Simulation summary

Aurivillius-phase SrBi2Ta2O9 (space group Cmc21) by hybrid DFT (HSE06) => computed lowest direct bandgap 3.78 eV, computed band gap with SOC 3.77 eV; vs measured: band gap 3.94 eV (photoconductivity)
CaAu₆(44-1) (space group C2/c, No. 15) by DFT (r2SCAN) => surface energy σ 0.92 J m⁻²
Hf₂Cr₂C₃ (space group C2/m, No. 12) by DFT (PBEsol) => magnetic moment per atom 0.00 μ_B/atom
CaTiN₂ (space group P4/nmm, No. 129), neutral V_N by DFT (r2SCAN) => change in net magnetic moment per vacancy 0.00 μ_B
Ba₂SrPd(013) (space group Immm, No. 71) by DFT (r2SCAN) => electron work function 2.26 eV
Mg₇Si₈O₂₂(O₂) (space group C2/m, No. 12) by DFT (r2SCAN) => mass per unit volume 2.86 g/cc, ΔE vs. competing phases 50 meV atom⁻¹, energy of cohesion 5.95 eV/atom
Ti₄VC₅(001) (space group I4/mmm, No. 139) by DFT (r2SCAN) => non-dissociative H₂O adsorption energy with the r2SCAN functional -0.55 eV
Ru₃Ir₅ (space group I-4m2, No. 119) by DFT (r2SCAN) => shear modulus 245 GPa, modulus of elasticity in tension 600 GPa
Ca2ZnIrO6 (space group P21/c) by DFT (r2SCAN) => shear modulus 61 GPa, modulus of elasticity in tension 162 GPa
AgCuZnSnTe₄(112) (space group I-4, No. 82) by DFT (r2SCAN) (remark: may be polar) => surface energy σ 0.36 J m⁻²
Sr2GeSe4 (space group Ama2) by hybrid DFT (HSE06) => computed lowest direct bandgap 2.70 eV; vs measured: band gap 2.0 eV (optical)
TaNb₃Se₂ (space group C2/m, No. 12) by HSE06 with spin-orbit coupling => SOC-induced band gap narrowing (HSE06) 0.00 eV
P₂S₃ (space group P2₁/c, No. 14) by hybrid DFT (HSE06) => computed lowest direct bandgap 3.20 eV
monoclinic Cu₂GeS₃ by r2SCANh => computed energy gap 1.16 eV; vs measured: band gap 1.65 eV (powder, 295 K, quantum-efficiency edge)
Sr₁₅Cu₈ScO₂₄ (space group C2, No. 5) by r2SCAN+U => mass per unit volume 5.45 g/cc, ΔE vs. competing phases 35 meV atom⁻¹
LuBi(BO₃)₂(10-14) (space group R-3, No. 148) by r2SCAN+rVV10 => surface energy σ 0.79 J m⁻²